Computed values

crystal & space group & system & functional & result & observed \\
\hline
Ge3Te2Se & P3m1 & - & r2SCAN+D4 & atomic volume 26.3 Å³ per atom & - \\
AsBa$_3$Br$_3$ & Pm$\bar{3}$m & - & DD-RSH-CAM with spin-orbit coupling & computed lowest direct band-to-band transition energy minus band gap in DD-RSH-CAM 0.00 eV & - \\
ZrNiCuSn & F-43m & - & r2SCAN meta-GGA & computed E$_g$ 0.00 eV & - \\
2H-SSeW & - & - & r2SCAN meta-GGA & E$_g$^dir (r2SCAN starting bands) 1.80 eV & SSeW (alloy, P63/mmc): optical gap 1.77 eV (1 layer, micro-photoluminescence peak) \\
Li-Mo-Os-Al compound Li$_2$MoOsAl$_4$ & P4/mmm & - & DFT (PBEsol) & ΔE$_f$ -0.19 eV/atom & - \\
L12 Ir$_3$Zr & - & - & PBEsol with the coupling to phonons & Sommerfeld constant γ 10.41 mJ/(mol K²) & - \\
double perovskite CrO$_6$OsSr$_2$ & R$\bar{3}$ & - & r2SCAN meta-GGA & largest atom-resolved magnetic moment 2.21 μ_B; volume magnetization μ$_{0M}$ 0.00 T; energy advantage of parallel spin alignment over the best alternative arrangement -270 meV per magnetic atom & ordered moment 2.03 μB (for Cr, give or take 0.3, at 2 K, by neutron diffraction, on a powder), saturation moment per atom 0.022 μB (polycrystal, 4.5 K, vibrating-sample magnetometry up to 35 T) \\
CaMoO3 & Pnma & wavelength: 633, thickness: 10 & PBEsol, from the optical spectrum & Drude plasma energy ħω_p 3.99 eV & - \\
Hf4Ta3H & I-4m2 & - & r2SCAN meta-GGA & ΔE$_f$ 0.00 eV/atom & - \\
K2Ge & I4/mcm & no spin & r2SCAN meta-GGA & atomic volume 38.2 Å³ per atom & - \\
Li2TmZn4 & P63/mmc & - & r2SCAN meta-GGA & ΔE$_f$ -0.27 eV/atom & - \\
BBe$_2$ClO$_5$ & C2 & - & r2SCAN+rVV10 & ΔE$_f$ -2.03 eV/atom & - \\
Tl4BaI6 & P4/mmm & - & r2SCAN+rVV10 & net magnetic moment μ 0.00 Bohr magnetons per atom & - \\
ZrB$_6$ (zirconium boride) & Pm$\bar{3}$m & - & r2SCAN meta-GGA & ρ 3.92 g/cm3; formation energy with respect to competing phases 396 meV/atom; cohesive energy 6.16 eV/atom; N(E$_F$) 0.23 per eV per atom & - \\
CaIn2 & P63/mmc & - & phonons alone in r2SCAN, at 300 K & electron MFP at 300 K from r²SCAN 29.7 nm & - \\
Cs$_2$BiCuBr$_6$ (cesium bismuth copper bromide) & Fm$\bar{3}$m & - & r2SCAN+rVV10 & electron band mass 0.29 m₀ & - \\
ZrCl$_3$ (zirconium chloride) & P6$_3$/mcm & - & HSE06+D3 & atomic volume 25.5 Å³ per atom & ZrCl3 (C2/m): volume 40.84 Å³/atom (diffraction) \\
Zn$_2$Pt$_3$O$_8$ (zinc platinum oxide) & P2/m & - & r2SCAN meta-GGA & ΔE$_f$ -0.89 eV/atom & - \\
BHfO & P$\bar{3}$m1 & - & r2SCAN+rVV10 & ρ 9.66 g/cm3; formation energy with respect to competing phases 388 meV/atom; cohesive energy 7.37 eV/atom; N(E$_F$) 0.17 per eV per atom & - \\
Na$_2$CuP (sodium copper phosphide) & Cmcm & gap: own, wavelength: 589, thickness: 500 & r2SCAN+rVV10 with independent particles and r2SCAN+rVV10's gap & electronic contribution to the relative permittivity at the independent-particle level 9.83 & - \\
Tl2Au2ThTe4 & C2/m & - & r2SCAN meta-GGA & electronic dielectric constant 13.55 & - \\
Br$_{14}$Pb$_5$Sr$_3$Te & Imm2 & - & HSE06 with spin-orbit coupling & energy gap E$_g$ from the HSE06 hybrid functional with spin–orbit interaction 1.92 eV; HSE06 spin-splitting energy ΔE at the VBM 238 meV; α$_R$ (VBM, HSE06) 1.40 eV Å; HSE06 VB-edge uniaxial spin fraction 100 %; HSE06-calculated overall uniaxial share of spin polarisation at the valence band edge 100 %; CB-edge spin splitting Δ$_c$ from HSE06 41 meV & - \\
CuSe2Cl & P21/c & - & r2SCAN+D4, averaged at 300 K & direction-averaged hole mass 1.67 m₀ & - \\
Mn3SnH & Pm-3m & - & r2SCAN, from the Fermi surface & mean free-carrier plasma frequency ω$_{pl}$ 3.14 eV & - \\
Zr$_3$GaH (zirconium gallium hydride) & Pm$\bar{3}$m & - & DFT (PBE) & atomic volume 16.9 Å³ per atom & - \\
AgF$_4$O$_2$Re & P$\bar{4}$2$_1$m & - & HSE06 hybrid DFT & computed smallest direct gap 3.47 eV & - \\
PrNiBi & F-43m & - & r2SCAN+rVV10 & ΔE$_f$ -0.73 eV/atom & - \\
Li$_2$BeCl$_4$ (lithium beryllium chloride) & I$\bar{4}$ & - & r2SCAN meta-GGA & computed E$_g$ 6.80 eV & - \\
Ba-In-Sn compound BaInSn$_3$ & I4mm & - & a learned potential, harmonic, on a structure that the potential relaxed and DFT didn't & MLIP-predicted lowest ω$_{opt}$(Γ) (< 0 if imaginary) 45 cm⁻¹; ω$_{max}$(Γ) (MLIP, no LO-TO splitting) 166 cm⁻¹; lowest cell-doubling zone-boundary phonon frequency (MLIP, imaginary modes shown as negative) 22 cm⁻¹; frequency of the most unstable phonon mode with a machine-learned interatomic potential (negative, or 0 if all modes are stable) 0 cm⁻¹; phonon ω$_{max}$ (MLIP) 171 cm⁻¹; first moment of the normalised phonon DOS from a machine-learned potential 87 cm⁻¹ & - \\
GaAl4GeSb4 & I-4 & - & PBEsol, at 300 K with vibrations & finite-temperature volume V at 300 K (DFT-PBEsol, vibrations included) 28.00 Å³ per atom & - \\
LiCoF4 & Cmmm & - & DFT (PBEsol) & ρ 3.83 g/cm3 & - \\
NaBaSb (sodium barium antimonide) & Pnma & - & r2SCAN+rVV10 & computed E$_g$ 1.17 eV & - \\